First-principles data

A (010) slab of La2AgSi [P21/m] (6.6 Å film) was studied in r2SCAN, where its work function Φ equals 2.81 eV.
I substituting for Se in Cd4SSeTe2 [Amm2] (1 in 4) was studied in r²SCAN+SOC (remark: doubtful: it includes the strain energy of another functional's geometry), where its energy of substitution equals 0.99 eV.
Within PBEsol, Y4InSeS2 [I-4m2] is found to have a bulk elastic modulus of 80 GPa.
The (010) surface of Ta2NiGe [P21/m] (7.2 Å film) was studied in r²SCAN+rVV10, where its surface energy equals 2.95 J/m^2.
Within r²SCAN-L, La3ScO [Pm-3m] is found to have a density of states within about 0.4 eV of the Fermi energy of 1.042 states/eV per atom.
FeAl6 [Cmcm] was studied in r2SCAN, where its lattice constant a equals 7.374 Å, its b equals 6.411 Å and its c-axis lattice parameter equals 8.687 Å. As measured, it has a = 7.437 Å (diffraction, on the paper's own axes).
The point defect P_In^{0} (site 6 of 7) in In7P3AsSb3 [Cm] (42-atom cell) was studied in HSE06, where its calculated ε(lowest unoccupied) − ε(highest occupied) equals 0.069 eV.
ordered AlP0.4Sb0.6 [I-4m2] was studied in HSE06 (remark: doubtful: it includes the strain energy of another functional's geometry), where its ΔHf equals -0.39 eV atom⁻¹.
Within HSE06, the point defect In_Si in La3CuSiS7 [P63] (1 in 4) is found to have an energy of substitution of 2.39 eV.
The point defect V_F^{0} (site 3 of 3) in AgRhF5 [C2/c] (28-atom cell, from the pure elements) was studied in SevenNet-0 (machine-learned potential), where its ΔEf equals 2.36 eV.
A (100) slab of CoNbGe2 [P4/nmm] (12.9 Å film) was studied in LDA (remark: doubtful: it includes the strain energy of another functional's geometry), where its surface energy equals 2.20 J/m^2.
Within WC, Ni2AlGe3 [C2221] is found to have a density of states within about 0.4 eV of the Fermi energy of 0.278 states/eV per atom.
Within LDA, the point defect Se_S (site 1 of 2) in Mg5MnS6 [C2/m] (4.17% Se) is found to have a M_tot per cell of 20 μB and a maximum site-projected spin moment of 4.699 μB.
ZrPd2O6 [P-31m] was studied in HISS, where its calculated min. direct gap equals 3.825 eV.
Within r2SCAN, Na2ScO6I [R-3] is found to have a lattice constant a of 5.480 Å and a c-axis lattice parameter of 13.44 Å.
A neutral Cd vacancy (site 2 of 5) in Cd5ZnS5Se [Cm] (36-atom cell) was studied in HSE06, where its calculated largest energy gap near the Fermi level equals 2.125 eV and its calculated ε(lowest unoccupied) − ε(highest occupied) equals 0.000 eV.
Within DD-RSH-CAM, TlLaIn2Cl6 [R3] is found to have an energy at which optical absorption first reaches 10 per micrometre of 5.475 eV, a power reflection coefficient at 589 nm of 9.711 %, a real refractive index (589 nm) of 1.905, an extinction coefficient at 589 nm of 0.000, a real refractive index (193 nm) of 2.468 and an extinction coefficient at 193 nm of 0.886.
Within MACE-MPA-0 (machine-learned potential), TiVO4 [Pca21] is found to have a bulk elastic modulus of 164 GPa.
Within r2SCAN, Ag substituting for Sr in SrZrO3 [Pnma] (1 in 8) is found to have a lattice constant a of 5.839 Å, a b of 8.184 Å, a c-axis lattice parameter of 5.776 Å, a ⟨d⟩ from the doped site to its 8 NNs of 2.787 Å and a per-atom volume change ΔV/V0 of -0.628 %.
The (11-20) surface of CrIr [P-6m2] (9.3 Å film) was studied in PET-OMat-S (machine-learned potential), where its surface energy equals 2.86 J/m^2.
A (110) thin film of TiRh2Al3 (about 8 Å thick (on the ordered crystal's own axes), with Ru for the outermost Al) was studied in r2SCAN (remark: doubtful), where its magnetic moment equals 0.31 μB/atom.
A (100) slab of RuRh4Pt4 [I4/mmm] (16.3 Å film) was studied in r²SCAN+SOC (remark: doubtful: it includes the strain energy of another functional's geometry), where its surface energy equals 2.38 J/m^2.
W3As5Br [Cm] (far pair) was studied in r²SCAN+rVV10, where its density of states within about 0.4 eV of the Fermi energy equals 0.468 states/eV per atom.
Within r2SCAN, a (010) slab of MgSbSe2I [C2/m] (6.1 Å film) is found to have an electron affinity of 4.59 eV.
The point defect As_S in Rb2Cu2STe [Amm2] (1 in 6) was studied in HSE06, where its calculated largest energy gap near the Fermi level equals 1.176 eV, its calculated ε(lowest unoccupied) − ε(highest occupied) equals 1.160 eV, its M_tot per cell equals 1 μB and its maximum site-projected spin moment equals 0.311 μB.
The point defect Si_Pt^{0} (7-fold site) in Zr2Pt3Si4 [P21/c] (36-atom cell) was studied in HISS, where its density of states within about 0.4 eV of the Fermi energy equals 0.242 states/eV per atom.
LaPd8Cu4 [C2/m] was studied in r2SCAN, where its lattice constant a equals 10.21 Å, its b equals 8.904 Å and its c-axis lattice parameter equals 4.992 Å.
SrZrPt2 [P4/mmm] was studied in optB86b-vdW, where its density of states within about 0.2 eV of the Fermi energy equals 0.559 states/eV per atom and its average electron speed at the Fermi level equals 4.612 10⁵ m/s.
Within r2SCAN, a (11-20) slab of Ca3Mg4Y2 [P-3m1] (11.0 Å film) is found to have a density of states within about 0.2 eV of the Fermi energy of 1.121 states/eV per atom.
A (110) slab of Ba2Ca3Ag2 [C2/m] (8.4 Å film) was studied in PBEsol, where its work function Φ equals 2.62 eV.
Within HSE06+D3(BJ), a two-dimensional (2D) nanosheet of VSe2 [P63/mmc] (2 layers) is found to have a magnetic moment of 0.35 μB/atom.
The point defect Be_B (site 3 of 4) in Ga2B4As3Sb3 [P3m1] (1 in 12) was studied in SCAN (remark: doubtful: it includes the strain energy of another functional's geometry), where its energy of substitution equals -0.23 eV.